DFT results

[DFT-LDA] YTa₂Rh₃ (No. 123): density of states N(E) averaged over approximately EF ± 0.2 eV = 0.999 states/eV per atom
[DFT (r2SCAN)] VAl (No. 11), in the NbAl lattice: density of states N(E) averaged over approximately EF ± 0.2 eV = 0.659 states/eV per atom, mean Fermi speed = 2.804 10⁵ m/s
[DFT (PBEsol)] BaHgAsH (No. 129), -0.5% isotropic strain within the (001) plane: density of states N(E) averaged over approximately EF ± 0.2 eV = 0.126 states/eV per atom, E_strain = 0.076 meV atom⁻¹, mean in-plane normal stress in the tension-positive convention = -0.198 GPa
[HISS] CaYIr4 (F-43m), +1% biaxial strain in the (001) plane: density of states N(E) averaged over approximately EF ± 0.2 eV = 0.643 states/eV per atom, E_strain = 2.967 meV atom⁻¹, mean in-plane normal stress in the tension-positive convention = 2.736 GPa
[hybrid DFT (HSE06)] Hf₂AuB₂ (No. 65): density of states N(E) averaged over approximately EF ± 0.2 eV = 0.328 states/eV per atom
[hybrid DFT (HSE06)] Mg3PtGa3Ge2 (P-62m): density of states N(E) averaged over approximately EF ± 0.2 eV = 0.143 states/eV per atom
[DFT (PBEsol)] Ti₂ZnN (No. 194), +2.4% axial strain along [11̄00] at fixed cross-section: density of states N(E) averaged over approximately EF ± 0.2 eV = 0.503 states/eV per atom, E_strain = 6.794 meV atom⁻¹, uniaxial stress (tension positive) = 7.090 GPa
[hybrid DFT (HSE06)] MnCuSe₂ (No. 115): density of states N(E) averaged over approximately EF ± 0.2 eV = 0.304 states/eV per atom, spin polarization ratio near the Fermi energy = 100 %, largest local spin magnetic moment μ_spin = 4.254 μB
[AM05] AgCuBi (No. 12): density of states N(E) averaged over approximately EF ± 0.2 eV = 0.371 states/eV per atom
[r2SCAN-L] Ti₃C₂N (No. 139): density of states N(E) averaged over approximately EF ± 0.2 eV = 0.269 states/eV per atom
[HSEsol] RaCu₂Cl₆ (No. 71) (remark: doubtful: it relaxed to a cell whose proportions differ from the given one's by over 8%): density of states N(E) averaged over approximately EF ± 0.2 eV = 0.151 states/eV per atom
[DFT (r2SCAN)] LaIrRh (No. 74): density of states N(E) averaged over approximately EF ± 0.2 eV = 0.496 states/eV per atom
[SCAN+rVV10] RuCu₃ (No. 221) (remark: doubtful): density of states N(E) averaged over approximately EF ± 0.2 eV = 0.814 states/eV per atom, mean Fermi speed = 2.934 10⁵ m/s
[DFT (r2SCAN)] MgScTiCSn (Pmmm), +1.5% uniaxial strain along [010]: density of states N(E) averaged over approximately EF ± 0.2 eV = 0.559 states/eV per atom, E_strain = 2.113 meV atom⁻¹, uniaxial stress (tension positive) = 2.567 GPa
[LDA+U] DyAg₃Ga₂ (No. 191) (remark: doubtful: the cells may be in different spin or electronic states, so their differences needn't come from the stated change): density of states N(E) averaged over approximately EF ± 0.2 eV = 0.565 states/eV per atom, spin polarization ratio near the Fermi energy = -16.56 %, largest local spin magnetic moment μ_spin = 4.119 μB
[AM05] HfAl₂Mn₃ (No. 123), +5.4% shear deformation between [100] and [001]: density of states N(E) averaged over approximately EF ± 0.2 eV = 1.079 states/eV per atom, spin polarization ratio near the Fermi energy = -38.08 %, largest local spin magnetic moment μ_spin = 2.753 μB
[WC] CuSc2O (R3m): density of states N(E) averaged over approximately EF ± 0.2 eV = 0.760 states/eV per atom, mean Fermi speed = 2.308 10⁵ m/s
[r2SCAN+SOC] TiNi₃Li₂ (No. 123), in the TiNi₃Zn₂ lattice: density of states N(E) averaged over approximately EF ± 0.2 eV = 0.693 states/eV per atom
[DFT (r2SCAN)] TiTaNbRu3 (P4mm): density of states N(E) averaged over approximately EF ± 0.2 eV = 0.728 states/eV per atom, isotropically averaged Drude plasma energy = 4.516 eV, ab-plane unscreened plasma frequency = 4.694 eV, Drude plasma energy ħω_p along the c axis = 4.139 eV, direction-averaged ρλ = 10.23 10⁻¹⁶ Ω m², in-plane ρλ product = 10.91 10⁻¹⁶ Ω m²
[DFT (PBEsol)] face-centered tetragonal In, -1% [001] uniaxial strain: density of states N(E) averaged over approximately EF ± 0.2 eV = 0.437 states/eV per atom, mean Fermi speed = 15.19 10⁵ m/s, isotropically averaged Drude plasma energy = 10.71 eV, ab-plane unscreened plasma frequency = 10.57 eV, Drude plasma energy ħω_p along the c axis = 10.97 eV, direction-averaged ρλ = 6.890 10⁻¹⁶ Ω m² [observed: unstrained In (I4/mmm): plasma energy 10.9 eV (unrestricted Drude plus two-Lorentz fit)]
[r2SCAN+D3(BJ)] Sr2NbO4 (I4/mmm), at 10 GPa: density of states N(E) averaged over approximately EF ± 0.2 eV = 0.373 states/eV per atom
[hybrid DFT (HSE06)] NiAs-type AuSn, +1% [11̄00] uniaxial strain: density of states N(E) averaged over approximately EF ± 0.2 eV = 0.319 states/eV per atom, mean Fermi speed = 11.53 10⁵ m/s, E_strain = 0.010 meV atom⁻¹, uniaxial stress (tension positive) = 0.168 GPa
[HSE12] Ti5W3 (P4/mmm): density of states N(E) averaged over approximately EF ± 0.2 eV = 0.552 states/eV per atom
[DFT (PBEsol)] Sn₄PbGeSi₂ (No. 8): density of states N(E) averaged over approximately EF ± 0.2 eV = 0.122 states/eV per atom
[vdW-DF3-opt2] TaNb₃Se₂ (No. 99), +3% isotropic strain within the (001) plane: density of states N(E) averaged over approximately EF ± 0.2 eV = 0.552 states/eV per atom, E_strain = 33.02 meV atom⁻¹, mean in-plane normal stress in the tension-positive convention = 9.199 GPa
[DFT (PBEsol)] WNi2 (Immm), +1% biaxial strain in the (001) plane: density of states N(E) averaged over approximately EF ± 0.2 eV = 0.609 states/eV per atom, mean Fermi speed = 4.172 10⁵ m/s, E_strain = 3.917 meV atom⁻¹, mean in-plane normal stress in the tension-positive convention = 5.108 GPa
[DFT (r2SCAN)] Mo₂Ru₄AgAl (No. 166), -3.6% axial strain along [0001] at fixed cross-section: density of states N(E) averaged over approximately EF ± 0.2 eV = 0.291 states/eV per atom, E_strain = 26.50 meV atom⁻¹, uniaxial stress (tension positive) = -17.35 GPa
[vdW-DF-cx] WMo₈ (No. 139), +3.6% isotropic strain within the (100) plane: density of states N(E) averaged over approximately EF ± 0.2 eV = 0.666 states/eV per atom
[DFT-LDA] MgZrCo (Cmcm), at 3 GPa: density of states N(E) averaged over approximately EF ± 0.2 eV = 0.618 states/eV per atom
[DFT-LDA] Nb₅Al (No. 65): density of states N(E) averaged over approximately EF ± 0.2 eV = 0.914 states/eV per atom
[SCAN+rVV10] Hf2ZnN (P63/mmc), at 3 GPa: density of states N(E) averaged over approximately EF ± 0.2 eV = 0.373 states/eV per atom
[DFT (r2SCAN)] YAu₂Zn₃ (No. 191): density of states N(E) averaged over approximately EF ± 0.2 eV = 0.382 states/eV per atom, isotropically averaged Drude plasma energy = 4.807 eV, ab-plane unscreened plasma frequency = 4.114 eV, Drude plasma energy ħω_p along the c axis = 5.955 eV, direction-averaged ρλ = 16.16 10⁻¹⁶ Ω m², in-plane ρλ product = 18.96 10⁻¹⁶ Ω m²